DFT results

FeSi-type manganese silicide
functional: DFT-PBE
volume: 11.6 Å³ per atom
expt.: volume 11.82 Å³/atom (diffraction)

C$_4$Si in R$\bar{3}$m
functional: non-SCC DFTB+LJ (tight binding)
volume: 8.2 Å³ per atom

PbAlY$_2$Si$_2$ in P$\bar{1}$
functional: MACE-MPA-0 (machine-learned potential)
volume: 22.2 Å³ per atom

Pd$_2$LaAs$_2$ in I4/mmm
functional: MACE-MPA-0 (machine-learned potential)
volume: 19.7 Å³ per atom